Computed values

[DFT-PBEsol] CaMgS2 (P4/mmm): V/N = 20 Å³ per atom
[DFT-PBEsol] galena (PbS) (Fm-3m), -0.5% uniaxial strain along [110]: V/N = 26 Å³ per atom; vs expt.: unstrained PbS (Fm-3m): volume = 25.91 Å³/atom (150 K, diffraction)
[DFT-r2SCAN] hafnium silicate (P4/nbm): V/N = 10 Å³ per atom; vs expt.: HfSiO4 (I41/amd): volume = 10.73 Å³/atom (diffraction)
[OFR2] NbW (Cmmm), at 10 GPa: V/N = 16 Å³ per atom